DFT results

Ta5Rh in P4/mmm by DFT (PBEsol) → volume 16.9 Å³ per atom
trigonal As<sub>2</sub>CrTi in P-3m1 by DFT (LDA) → density of states within about 0.4 eV of the Fermi energy 0.694 states/eV per atom, largest local magnetic moment (spin contribution) 2.363 μB
monoclinic Au<sub>2</sub>Cs<sub>2</sub>Se<sub>4</sub>Th in C2/m by DFT (PBEsol) → average electron effective mass 0.33 m₀
SrTiO3 in P21/m, +1.5% uniaxial strain along [001] by DFT (PBEsol) (remark: without LO-TO splitting) → maximum zone-center phonon frequency (no LO-TO splitting) 834 1/cm; vs experimental value: unstrained SrTiO3 (cubic perovskite, Pm-3m): highest zone-centre phonon = 546 cm⁻¹ (earlier experimental reports)